AlMn₃ [I4/mmm]
functional: PBEsol+DMFT at 600 K with a fixed double counting, paramagnetic
E_g (DMFT, paramagnetic): 0.0 eV
DMFT instantaneous local magnetic moment: 3.203 Bohr magnetons
DMFT persistent local moment: 2.84 Bohr magnetons

Er6MnBi2 [P-62m], j: 0.95, double counting: fixed, bands: r2scan, kelvin: 600
functional: r²SCAN+DMFT at 600 K with J = 0.95 eV and a fixed double counting, paramagnetic
remark: 4f levels left out; 4f moments left out
E_g (DMFT, paramagnetic): 0.0 eV
DFT+DMFT mass enhancement factor: 1.20
DMFT-calculated electronic heat capacity coefficient per f.u.: 12.0 mJ/(mol K²)
largest screened local moment along one axis from paramagnetic DMFT: 1.30 Bohr magnetons
maximum instantaneous local moment along a single axis (DMFT): 2.73 Bohr magnetons

Co₂Si₃ [Pcca]
functional: PBEsol+DMFT at 600 K with a fixed double counting, paramagnetic
E_g (DMFT, paramagnetic): 0.0 eV
DFT+DMFT mass enhancement factor: 1.22
DMFT-calculated electronic heat capacity coefficient per f.u.: 6.9 mJ/(mol K²)
maximum instantaneous local moment along a single axis (DMFT): 1.32 Bohr magnetons
largest screened local moment along one axis from paramagnetic DMFT: 0.10 Bohr magnetons

NiLaN [P4₂/mmc]
functional: PBEsol+DMFT at 600 K with a fixed double counting, paramagnetic
E_g (DMFT, paramagnetic): 0.0 eV
DFT+DMFT mass enhancement factor: 1.29
DMFT-calculated electronic heat capacity coefficient per f.u.: 2.9 mJ/(mol K²)
maximum instantaneous local moment along a single axis (DMFT): 1.05 Bohr magnetons
largest screened local moment along one axis from paramagnetic DMFT: 0.08 Bohr magnetons

Co₅Mn₆Ge [Cmmm]
functional: r²SCAN+DMFT at 600 K with a fixed double counting, paramagnetic
E_g (DMFT, paramagnetic): 0.0 eV
maximum instantaneous local moment along a single axis (DMFT): 3.43 Bohr magnetons
largest screened local moment along one axis from paramagnetic DMFT: 3.18 Bohr magnetons

LaMnB [P4/nmm], double counting: fixed, bands: pbesol, kelvin: 600
functional: PBEsol+DMFT at 600 K with a fixed double counting, paramagnetic
E_g (DMFT, paramagnetic): 0.0 eV
DFT+DMFT mass enhancement factor: 2.20
DMFT-calculated electronic heat capacity coefficient per f.u.: 27.2 mJ/(mol K²)
largest screened local moment along one axis from paramagnetic DMFT: 1.30 Bohr magnetons
maximum instantaneous local moment along a single axis (DMFT): 2.34 Bohr magnetons

L10 FeNi [P4/mmm], double counting: fixed, kelvin: 600
functional: r²SCAN+DMFT at 600 K with a fixed double counting, paramagnetic
E_g (DMFT, paramagnetic): 0.0 eV

CoBiO₃ [Pnma], u: 6.9, double counting: following, bands: pbesol, kelvin: 600
functional: PBEsol+DMFT at 600 K with U = 6.9 eV, paramagnetic
E_g (DMFT, paramagnetic): 2.2 eV
largest screened local moment along one axis from paramagnetic DMFT: 3.64 Bohr magnetons
maximum instantaneous local moment along a single axis (DMFT): 3.68 Bohr magnetons
measured: CoBiO3 (tetragonal perovskite, P4mm): band gap = 1.7 eV (powder, soft X-ray emission and absorption)

NiCo [R3̄m]
functional: PBEsol+DMFT at 600 K with a fixed double counting, paramagnetic
E_g (DMFT, paramagnetic): 0.0 eV
DFT+DMFT mass enhancement factor: 2.18
DMFT-calculated electronic heat capacity coefficient per f.u.: 32.2 mJ/(mol K²)
maximum instantaneous local moment along a single axis (DMFT): 1.65 Bohr magnetons
largest screened local moment along one axis from paramagnetic DMFT: 0.89 Bohr magnetons

Ta₃Ti₂B₆ [Cmmm]
functional: PBEsol+DMFT at 600 K with a fixed double counting, paramagnetic
E_g (DMFT, paramagnetic): 0.0 eV
DFT+DMFT mass enhancement factor: 1.10
DMFT-calculated electronic heat capacity coefficient per f.u.: 5.2 mJ/(mol K²)
maximum instantaneous local moment along a single axis (DMFT): 1.56 Bohr magnetons
largest screened local moment along one axis from paramagnetic DMFT: 0.00 Bohr magnetons

Ni₃Fe₅Y₂B₂ [P6mm]
functional: r²SCAN+DMFT at 600 K with a fixed double counting, paramagnetic
E_g (DMFT, paramagnetic): 0.0 eV
maximum instantaneous local moment along a single axis (DMFT): 2.40 Bohr magnetons
largest screened local moment along one axis from paramagnetic DMFT: 1.90 Bohr magnetons

Hf3Fe2Si3 [Cmcm]
functional: PBEsol+DMFT at 600 K with a fixed double counting, paramagnetic
E_g (DMFT, paramagnetic): 0.0 eV
DFT+DMFT mass enhancement factor: 1.31
DMFT-calculated electronic heat capacity coefficient per f.u.: 20.7 mJ/(mol K²)
maximum instantaneous local moment along a single axis (DMFT): 1.78 Bohr magnetons
largest screened local moment along one axis from paramagnetic DMFT: 0.41 Bohr magnetons

Mo₂MgO₄ [Fd3̄m], u: 4.0, double counting: following, bands: r2scan, kelvin: 600
functional: r²SCAN+DMFT at 600 K with U = 4 eV, paramagnetic
E_g (DMFT, paramagnetic): 0.0 eV
largest screened local moment along one axis from paramagnetic DMFT: 1.51 Bohr magnetons
maximum instantaneous local moment along a single axis (DMFT): 2.19 Bohr magnetons

IrFe₃ [P6̄m2]
functional: PBEsol+DMFT at 600 K with a fixed double counting, paramagnetic
E_g (DMFT, paramagnetic): 0.0 eV
DFT+DMFT mass enhancement factor: 3.13
DMFT-calculated electronic heat capacity coefficient per f.u.: 46.5 mJ/(mol K²)
maximum instantaneous local moment along a single axis (DMFT): 2.41 Bohr magnetons
largest screened local moment along one axis from paramagnetic DMFT: 1.70 Bohr magnetons

Mn₂ScB [Cmcm], double counting: fixed, bands: pbesol, kelvin: 600
functional: PBEsol+DMFT at 600 K with a fixed double counting, paramagnetic
E_g (DMFT, paramagnetic): 0.0 eV
DFT+DMFT mass enhancement factor: 2.70
DMFT-calculated electronic heat capacity coefficient per f.u.: 32.7 mJ/(mol K²)
largest screened local moment along one axis from paramagnetic DMFT: 1.40 Bohr magnetons
maximum instantaneous local moment along a single axis (DMFT): 2.46 Bohr magnetons

FeNb₄P [P4/mcc], double counting: fixed, bands: pbesol, kelvin: 600
functional: PBEsol+DMFT at 600 K with a fixed double counting, paramagnetic
E_g (DMFT, paramagnetic): 0.0 eV
DFT+DMFT mass enhancement factor: 1.15
DMFT-calculated electronic heat capacity coefficient per f.u.: 17.4 mJ/(mol K²)
largest screened local moment along one axis from paramagnetic DMFT: 0.25 Bohr magnetons
maximum instantaneous local moment along a single axis (DMFT): 1.78 Bohr magnetons

ZnMnGe [F4̄3m], double counting: fixed, bands: pbesol, kelvin: 600
functional: PBEsol+DMFT at 600 K with a fixed double counting, paramagnetic
E_g (DMFT, paramagnetic): 0.0 eV
largest screened local moment along one axis from paramagnetic DMFT: 2.96 Bohr magnetons
maximum instantaneous local moment along a single axis (DMFT): 3.21 Bohr magnetons

Sn₃GaCo₄ [R3]
functional: r²SCAN+DMFT at 600 K with a fixed double counting, paramagnetic
E_g (DMFT, paramagnetic): 0.0 eV
maximum instantaneous local moment along a single axis (DMFT): 1.39 Bohr magnetons
largest screened local moment along one axis from paramagnetic DMFT: 0.32 Bohr magnetons

AlIn₄Ti₅ [P4/mmm]
functional: PBEsol+DMFT at 600 K with a fixed double counting, paramagnetic
E_g (DMFT, paramagnetic): 0.0 eV
DFT+DMFT mass enhancement factor: 1.48
DMFT-calculated electronic heat capacity coefficient per f.u.: 35.4 mJ/(mol K²)
maximum instantaneous local moment along a single axis (DMFT): 1.71 Bohr magnetons
largest screened local moment along one axis from paramagnetic DMFT: 0.50 Bohr magnetons

AlV₂N [P6₃/mmc]
functional: r²SCAN+DMFT at 600 K with a fixed double counting, paramagnetic
E_g (DMFT, paramagnetic): 0.0 eV
DFT+DMFT mass enhancement factor: 1.28
DMFT-calculated electronic heat capacity coefficient per f.u.: 6.4 mJ/(mol K²)
maximum instantaneous local moment along a single axis (DMFT): 1.81 Bohr magnetons
largest screened local moment along one axis from paramagnetic DMFT: 0.18 Bohr magnetons

Ta₃S₂ [I4/mmm], u: 2.9, j: 0.48, double counting: fixed, bands: pbesol, kelvin: 600
functional: PBEsol+DMFT at 600 K with U = 2.9 eV, J = 0.48 eV and a fixed double counting, paramagnetic
E_g (DMFT, paramagnetic): 0.0 eV
DFT+DMFT mass enhancement factor: 1.08
DMFT-calculated electronic heat capacity coefficient per f.u.: 4.9 mJ/(mol K²)
largest screened local moment along one axis from paramagnetic DMFT: 0.05 Bohr magnetons
maximum instantaneous local moment along a single axis (DMFT): 1.66 Bohr magnetons

ZnMn₂N [Cmcm], double counting: fixed, bands: r2scan, kelvin: 600
functional: r²SCAN+DMFT at 600 K with a fixed double counting, paramagnetic
E_g (DMFT, paramagnetic): 0.0 eV
largest screened local moment along one axis from paramagnetic DMFT: 2.53 Bohr magnetons
maximum instantaneous local moment along a single axis (DMFT): 3.01 Bohr magnetons

antiperovskite CuCo₃N, double counting: fixed, bands: pbesol, kelvin: 600
functional: PBEsol+DMFT at 600 K with no U on the anions and a fixed double counting, paramagnetic
E_g (DMFT, paramagnetic): 0.0 eV
DFT+DMFT mass enhancement factor: 2.59
DMFT-calculated electronic heat capacity coefficient per f.u.: 96.2 mJ/(mol K²)
largest screened local moment along one axis from paramagnetic DMFT: 0.76 Bohr magnetons
maximum instantaneous local moment along a single axis (DMFT): 1.56 Bohr magnetons

InVTi₂ [Fm3̄m], double counting: fixed, bands: pbesol, kelvin: 600
functional: PBEsol+DMFT at 600 K with a fixed double counting, paramagnetic
E_g (DMFT, paramagnetic): 0.0 eV
DFT+DMFT mass enhancement factor: 1.76
DMFT-calculated electronic heat capacity coefficient per f.u.: 33.7 mJ/(mol K²)
largest screened local moment along one axis from paramagnetic DMFT: 1.14 Bohr magnetons
maximum instantaneous local moment along a single axis (DMFT): 2.10 Bohr magnetons